Calculated properties

With r²SCAN, we obtain for C7V8 (space group Fm-3m) a volume of 9.4 Å³ per atom.
Calculations on B2C2Mg3O12Si (space group R-3) with r2SCAN+rVV10 yield a volume of 8.6 Å³ per atom.
With r2SCAN+rVV10, we obtain for CsCuNdTe3 (space group Cmcm) a volume of 35.7 Å³ per atom.
With HSE, we obtain for AgB2KLaNaO6 (space group P21/c) a volume of 14.2 Å³ per atom.
Calculations on Cl4MgNaRb (space group P21/c) with r²SCAN yield a volume of 25.4 Å³ per atom.
With r²SCAN, we obtain for Pd6YZr (space group P4/mmm) a volume of 16.5 Å³ per atom.
Calculations on SnO (space group Pbca) with r2SCAN+rVV10 yield a volume of 19.0 Å³ per atom. When SnO (P4/nmm) is measured, the volume is 17.46 Å³/atom (diffraction).
With r²SCAN, we obtain for HfTaN (space group P3m1) a volume of 14.3 Å³ per atom.
Calculations on AlBa2BiSe2Te3 (space group Pnma) with r²SCAN yield a volume of 34.9 Å³ per atom.
With r2SCAN+rVV10, we obtain for (NOF2)(BF4) (space group C2) a volume of 11.4 Å³ per atom.
With r²SCAN, we obtain for L12 Cu3Pt a volume of 12.5 Å³ per atom.
With r²SCAN, we obtain for Lu2ScO3 (space group Pmmn) a volume of 15.9 Å³ per atom.